Within PBEsol, AlInGa4As6 in Cm ((001) biaxial strain, ε_∥ = +3.6%, ε_⊥ = 0) is found to have a lowest optical phonon at the zone centre (negative if imaginary) of 57.03 cm⁻¹. Within PBE, MoAl2 in P4/mmm ((001) biaxial strain, ε_∥ = +1.5%, ε_⊥ = 0) is found to have a lowest optical phonon at the zone centre (negative if imaginary) of 155.4 cm⁻¹. Be2Ir4GaAl in R-3m was studied in r²SCAN, where its formation energy equals -0.70 eV/atom. ordered Hf0.75Zr0.25O2 in Pmm2 was studied in MACE-MPA-0+D3(BJ) (machine-learned potential), where its lowest optical phonon at the zone centre (negative if imaginary) equals 66.67 cm⁻¹. Within mBJ, Sr2HfTiO6 in Pmm2 is found to have a mean electron effective mass of 1.98 m_e. PtPd3Ni2Si3 in Amm2 (ε_[100] = +3%, uniaxial) was studied in PBEsol, where its lattice constant a equals 3.626 Å, its lattice constant b equals 10.43 Å, its lattice constant c equals 6.216 Å, its density equals 10.12 g/cm³, its mean distance to the nearest neighbour equals 2.352 Å and its shortest distance from Ni to its first shell of neighbours equals 2.282 Å. Ta3W2C5 in R-3m (ε_biax = +3% in the (0001) plane) was studied in PET-MAD-S 1.6 (machine-learned potential), where its energy relative to the unstrained cell equals 25.52 meV/atom and its mean in-plane stress, positive in tension equals 12.93 GPa. Within PET-OMat-S (machine-learned potential), Mg2LaCo9 in R-3m is found to have a volume of 13.9 Å³/atom. shandite-type Ni3Tl2S2 (ε_biax = -1.5% in the (10-10) plane) was studied in PBEsol, where its density of states within about 0.2 eV of the Fermi level equals 0.582 states/eV per atom, its energy relative to the unstrained cell equals 2.728 meV/atom and its mean in-plane stress, positive in tension equals -1.773 GPa. Sr2LuIn in Fm-3m (on the lattice of Sr2LaIn) was studied in PBE, where its theoretical band gap equals 0.00 eV. Within PBEsol, Fe2BiAsO6 in R3 (ε_biax = +2% in the (0001) plane) is found to have a strain normal to the (0001) plane of -1.352 %. HgZn5STe5 in P3m1 was studied in HSEsol, where its theoretical smallest direct gap equals 0.588 eV. CuAu-ordered In0.5Ga0.5Sb (+1.6% [100] uniaxial strain, lateral dimensions fixed) was studied in PBEsol, where its energy relative to the unstrained cell equals 1.907 meV/atom and its uniaxial stress, positive in tension equals 1.278 GPa. BiMnO2S in P4mm was studied in MACE-MPA-0 (machine-learned potential) (remark: doubtful: it relaxed to a cell whose proportions differ from the given one's by over 8%), where its shear modulus (Hill average) equals 40.44 GPa, its Young's modulus (Hill average) equals 107.3 GPa, its elastic constant C11 equals 191.4 GPa, its elastic constant C12 equals 81.59 GPa, its elastic constant C13 equals 71.06 GPa and its elastic constant C33 equals 123.0 GPa. A sheet of SnZnTe2 (+1.5% biaxial strain in its plane) was studied in PBEsol (remark: doubtful), where its electron affinity equals 4.66 eV. Within PBEsol, Cr3Fe3Ga2 in Amm2 is found to have a net magnetic moment of 0.69 μB/atom. Within PBEsol, BeGeP2 in I-42d (-1.5% uniaxial strain along [001]) is found to have a lattice constant a of 5.196 Å, a lattice constant c of 10.24 Å, a density of 3.451 g/cm³, a mean distance to the nearest neighbour of 2.199 Å, a shortest distance from Ge to its first shell of neighbours of 2.328 Å and a longest distance from Ge to its first shell of neighbours of 2.328 Å. MnFe2Ni9 in Cmmm (ε_biax = -1% in the (001) plane) was studied in PBEsol, where its longest distance from Ni to its first shell of neighbours equals 2.486 Å and its strain normal to the (001) plane equals 1.140 %. Mg2PtZn in P4/mmm was studied in SevenNet-l3i5 (machine-learned potential) (remark: doubtful: it relaxed to a cell whose proportions differ from the given one's by over 8%), where its elastic constant C44 equals 35.62 GPa and its Poisson's ratio (Hill average) equals 0.423. Within PBEsol, Au2CuSn3 in P-3m1 is found to have a lattice constant a of 4.267 Å, a lattice constant c of 16.04 Å, a density of 10.68 g/cm³, a mean distance to the nearest neighbour of 2.702 Å, a shortest distance from Sn to its first shell of neighbours of 2.740 Å and a longest distance from Sn to its first shell of neighbours of 2.843 Å. Within MACE-MPA-0 (machine-learned potential), AgScOS in P3m1 is found to have a lowest optical phonon at the zone centre (negative if imaginary) of 52.74 cm⁻¹. Within r²SCAN, ordered GeS0.25Se0.75 in Pm (under an applied pressure of 6 GPa) is found to have a theoretical smallest direct gap of 0.864 eV. NbN in I41md (ε_biax = +1% in the (100) plane) was studied in PBE, where its volume equals 11.1 Å³/atom. Measurements on unstrained NbN (Fm-3m) find a volume of 10.47 Å³/atom (diffraction). Within rigid-ion Morse (force field), Mg5ZnO6 in C2/m (+1.5% [001]/[010] shear strain) is found to have an energy relative to the unstrained cell of 0.632 meV/atom and a shear stress of 1.430 GPa.